Calculated properties

H-form P<sub>4</sub>O<sub>10</sub> by vdW-DF2 => a-axis length 10.200 Å, c-axis length 13.712 Å [observed: a = 10.31, c = 13.3 Å (M-P2O5 (molecular lattice, P4O10 molecules), single crystal, X-ray diffraction)]
corundum-type V<sub>2</sub>O<sub>3</sub> in R-3c, #167 by AM05 => elastic stiffness constant C<sub>33</sub> 428 GPa, elastic stiffness constant C<sub>44</sub> 164 GPa, elastic stiffness constant C<sub>66</sub> 101 GPa [observed: C33 332 GPa (trigonal, single crystal, 293 K, ultrasonic), C44 80 GPa (high-temperature metallic phase, 273 K)]
cubic ZrO<sub>2</sub> in Fm-3m, #225 by HSE06+D3 => calculated electronic band gap 5.1 eV [observed: band gap 5.8 eV (cubic fluorite, indirect)]
Lu<sub>5</sub>Si<sub>3</sub> in P6<sub>3</sub>/mcm, #193 by MS2 => a-axis length 8.158 Å, c-axis length 6.070 Å [observed: a = 8.21 Å]
ZrSiO<sub>4</sub> in I4<sub>1</sub>/amd, #141 by BLYP => polycrystalline shear modulus G 95.2 GPa, isotropic Young's modulus 245 GPa, effective isotropic Poisson ratio 0.289, elastic stiffness constant C<sub>11</sub> 353 GPa, elastic stiffness constant C<sub>12</sub> 51.0 GPa, elastic stiffness constant C<sub>13</sub> 136 GPa [observed: shear modulus 98.5 GPa (zircon, 293 K, resonant ultrasound spectroscopy), Young's modulus 230 GPa (zircon, 298 K), Poisson's ratio 0.25 (zircon, 298 K), C11 424.3 GPa (zircon, single crystal, 298 K, nonmetamict), C12 70.3 GPa (zircon, single crystal, set iii of three), C13 154.2 GPa (zircon, single crystal, 298 K)]
BeAl<sub>6</sub>O<sub>10</sub> in P2<sub>1</sub>/c, #14 by LAK => a-axis length 8.947 Å, unit cell dimension b 13.858 Å, c-axis length 9.580 Å, angle β between lattice vectors a and c 90.02 deg
Ag<sub>2</sub>PdO<sub>2</sub> in Immm, #71 by PBE0 => mean atomic volume 14 A^3/atom [observed: volume 13.56 Å³/atom (diffraction)]
KIn(TeO<sub>3</sub>)<sub>2</sub> in Pnma, #62 by r2SCAN+rVV10 => mean atomic volume 16 A^3/atom [observed: volume 16.01 Å³/atom (298 K, diffraction)]
γ-CsPbI<sub>3</sub> by vdW-DF3-opt2 (remark: it relaxed far from the starting structure) => ΔH<sub>f</sub> -1.0 eV/atom [observed: formation enthalpy -538.9 kJ/mol (solution calorimetry in DMSO)]
CaZn<sub>2</sub> in Imma, #74 by PET-MAD, Reuss's bound at 300 K, on a structure that the potential relaxed and DFT didn't => bulk modulus B<sub>0</sub> 44 GPa
orthorhombic SrZrO<sub>3</sub> in Pnma, #62 by revPBE => a-axis length 5.913 Å, unit cell dimension b 8.308 Å, c-axis length 5.860 Å [observed: a = 5.804, b = 8.213, c = 5.808 Å (powder X-ray diffraction, on the paper's own axes)]
cubic perovskite TlMnCl3 in Pm-3m by LAK => ΔH<sub>f</sub> -1.7 eV/atom
xenotime YPO<sub>4</sub>, on the r2SCAN structure by an optimally tuned hybrid with spin-orbit coupling => calculated electronic band gap 9.5 eV [observed: optical gap 8.55 eV (powder, 7 K, exciton peak in VUV luminescence excitation spectrum)]
CaFe2O4-type SrIn<sub>2</sub>O<sub>4</sub>, on the r2SCAN structure by G₀W₀@r2SCAN => calculated electronic band gap 3.9 eV [observed: band gap 3.6 eV (tunnel structure)]
BaTm2ZnO5 in Pnma by RPBE => mean atomic volume 14 A^3/atom [observed: volume 13.57 Å³/atom (diffraction)]
skutterudite LaOs<sub>4</sub>Sb<sub>12</sub> by optB88-vdW => magnetic moment 0.0 μB/atom
GdAlO3 perovskite in Pnma by DFT-PBE => ΔH<sub>f</sub> -3.2 eV/atom [observed: formation enthalpy -1785 kJ/mol (perovskite, 298 K)]
KBO2 in R-3c by vdW-DF3-opt2 => calculated electronic band gap 4.2 eV
chalcopyrite CdSnAs2 in I-42d by BLYP => sound velocity, longitudinal 3.66 km/s, speed of sound (shear) 2.07 km/s, Debye temperature (Θ<sub>D</sub>) 215 K [observed: transverse speed of sound 2.06 km/s, Debye temperature 234 K (from lattice thermal conductivity and specific heat near 4 K)]
KCu<sub>4</sub>AsS<sub>4</sub> in P2<sub>1</sub>, #4 by PBE0 => calculated smallest direct band-gap energy E<sub>g</sub>,dir 3.20 eV
B1 BaSe by HSEsol => bulk modulus B<sub>0</sub> 41 GPa [observed: bulk modulus 36 GPa (NaCl type, mean cation polyhedral modulus, equals crystal's by symmetry)]
NaSi<sub>3</sub>BO<sub>8</sub> in P-1, #2 by revPBE+D3, Reuss's bound, as under hydrostatic pressure => bulk modulus B<sub>0</sub> 67 GPa [observed: bulk modulus 69 GPa (reedmergnerite, single crystal, high-pressure X-ray diffraction)]
Eu<sub>3</sub>S<sub>4</sub> in I-43d, #220 by HSEsol => magnetic moment 2.7 μB/atom
beta-brass (CuZn) in Pm-3m, #221 by r2SCAN+D3 => a-axis length 2.896 Å [observed: a = 2.945 Å (CsCl type)]
BaAl<sub>4</sub>Se<sub>7</sub> in Pc, #7, on the r2SCAN+rVV10 structure by evGW0 => calculated electronic band gap 4.3 eV
delta-NbN by optB88-vdW => mean atomic volume 11 A^3/atom [observed: volume 10.47 Å³/atom (diffraction)]
antifluorite K<sub>2</sub>Se by r2SCAN-L => ΔH<sub>f</sub> -1.2 eV/atom [observed: formation enthalpy -373 kJ/mol (CaF2 structure (C1), 298 K)]
SbTeI in C2/m, #12 by BLYP (remark: it relaxed far from the starting structure) => mean atomic volume 72 A^3/atom [observed: volume 34.63 Å³/atom (diffraction)]
A15 Mo3Ga in Pm-3n by BLYP => a-axis length 5.032 Å [observed: a = 4.939 Å (65 K, diffraction)]
alunite (KAl<sub>3</sub>(SO<sub>4</sub>)<sub>2</sub>(OH)<sub>6</sub>) by HSE06+D3 => ΔH<sub>f</sub> -2.0 eV/atom [observed: formation enthalpy -5170 kJ/mol (alunite, 298 K)]
alpha-WB in I41/amd by RPBE => a-axis length 3.156 Å, c-axis length 17.046 Å [observed: a = 3.115, c = 16.92 Å (α-MoB type, tetragonal)]
LuNi<sub>2</sub>B<sub>2</sub>C in I4/mmm, #139 by r2SCAN+rVV10 => sound velocity, longitudinal 6.06 km/s, speed of sound (shear) 3.11 km/s, Debye temperature (Θ<sub>D</sub>) 470 K [observed: Debye temperature 360 K (calorimetric, specific heat)]